DFT results

| crystal | space group | case | method | remark | result | experimental value |
|---|---|---|---|---|---|---|
| spinel FeCr2S4 | Fd-3m, #227 | 5 GPa | PBEsol | - | largest spin moment on one atom 2.825 μB | FeCr2S4 (Fd-3m) at ambient pressure: ordered moment = 4.2 μB (powder, for Fe, neutron diffraction) |
| TiSiO4 | Cmmm, #65 | (010) biaxial strain, ε_∥ = -2.25%, ε_⊥ = 0 | rigid-ion Morse (force field) | without LO-TO splitting | highest zone-center phonon frequency 1011 cm-1 | - |
| SnS2 | I-42d, #122 | - | r2SCAN | doubtful: it includes the strain energy of another functional's geometry | energy relative to the P63mc structure 78.60 meV/atom | - |
| MoRu2IrO8 | Pmmm | - | SCAN | doubtful | net magnetic moment 0.14 μB/atom | - |
| GaAlP2 | P3m1, #156 | ε_[11-20] = -1.5%, uniaxial | PET-OMat-S (machine-learned potential) | - | volume 20.7 Å³/atom | - |
| Ta2NbAl9 | Fmmm | - | PET-OMat-S (machine-learned potential) | - | formation energy -0.36 eV/atom | - |
| Zn3Se2Te | P-3m1, #164 | - | PBE | - | formation energy -0.32 eV/atom | - |
| Ga3Al3P5As | P3m1, #156 | (0001) biaxial strain, ε_∥ = +1%, ε_⊥ = 0 | RPBE | - | hole mass (harmonic mean over directions) 0.310 m_e; energy relative to the unstrained cell 2.396 meV/atom; mean in-plane stress, positive in tension 1.770 GPa | - |